First-principles data

Q: What does LDA give for BSF (P3m1) (remark: doubtful: it includes the strain energy of another functional's geometry)?
A: The formation energy is -1.65 eV/atom.

Q: What does r2SCAN give for Al5NbTi2 (Pmm2)?
A: The formation energy is -0.44 eV/atom.

Q: What does HISS give for Ti4AsPS4 (P2/m)?
A: The density of states within about 0.4 eV of the Fermi level is 0.345 states/eV per atom.

Task: estimate the LDA result for NaCl-type calcium telluride.
Answer: calculated band gap 1.19 eV
In the lab, it shows an optical gap of 4.1 eV.

Task: estimate the MACE-MPA-0 (machine-learned potential) result for CdPtSn2O6 (Cmmm) (-0.75% uniaxial strain along [001]) (remark: without LO-TO splitting).
Answer: highest zone-center phonon frequency 628 cm-1

Q: What does DD-RSH-CAM give for Ba2CaSe3 (P-3m1)?
A: The calculated band gap is 3.22 eV.

Q: What does PBEsol give for Ta2SrBa3O9 (P-3m1)?
A: The lowest optical phonon at the zone centre (negative if imaginary) is -109.9 cm⁻¹, the mean electronic relative permittivity is 4.445, the long-wavelength refractive index (mean over directions) is 2.108 and the birefringence (extraordinary less ordinary index) is -0.076.

Task: estimate the r2SCAN result for hexagonal perovskite cesium magnesium chloride.
Answer: volume 28.4 Å³/atom

Task: estimate the MS2 result for MgBaO2 (P4/nmm).
Answer: formation energy -2.76 eV/atom

Q: What does r²SCAN+rVV10 give for RhSrGe2Si (I4mm)?
A: The volume is 19.3 Å³/atom.

Q: What does HSE06 give for ZrAuGa2 (P4/mmm)?
A: The elastic constant C13 is 85.27 GPa, the elastic constant C33 is 189.2 GPa, the elastic constant C44 is 60.88 GPa, the Poisson's ratio (Hill average) is 0.306, the longitudinal speed of sound in a polycrystal is 4.411 km/s and the transverse speed of sound in a polycrystal is 2.334 km/s.

Task: estimate the HSE06 result for SnZr2HfO8 (P-42m).
Answer: calculated smallest direct gap 5.627 eV

Q: What does r²SCAN+rVV10 give for ordered In0.5Al1.5NSb (R3m)?
A: The calculated band gap is 0.00 eV.

Q: What does PBEsol give for Li2BaTe2 (I4/mmm)?
A: The bulk modulus is 33 GPa.

Task: estimate the r²SCAN-L result for TaGe (P213).
Answer: density of states within about 0.2 eV of the Fermi level 0.309 states/eV per atom

Task: estimate the PBEsol result for GaAg2Y2 (Cmmm).
Answer: bulk modulus 73 GPa

Q: What does HSE06 give for Bi2Ba5OSe (P4/mmm)?
A: The density is 5.825 g/cm³, the mean distance to the nearest neighbour is 3.141 Å, the lattice constant a is 5.202 Å, the lattice constant c is 12.63 Å and the mean distance from the Se site to its 6 nearest neighbours is 3.501 Å.

Q: What does HSE06 give for Ag5Hf (P-62m)?
A: The volume is 18.1 Å³/atom.

Task: estimate the MS-PBEl result for CaSe3 (Pc).
Answer: hole mass (harmonic mean over directions) 0.333 m_e

Q: What does PBEsol give for AuCuTlRbI4 (C2) (uniaxial [100] strain of -0.5%)?
A: The volume is 37.0 Å³/atom.

Task: estimate the MVS result for CuScTe2 (R3m).
Answer: hole mass (harmonic mean over directions) 0.625 m_e

Task: estimate the r2SCAN result for VTi2SiC4 (P3m1).
Answer: formation energy -0.22 eV/atom

Task: estimate the MACE-MPA-0 (machine-learned potential) result for AlHfSr2O6 (Fm-3m).
Answer: volume 12.6 Å³/atom

Task: estimate the PBEsol result for BiCsTe2 (R-3m).
Answer: bulk modulus 27 GPa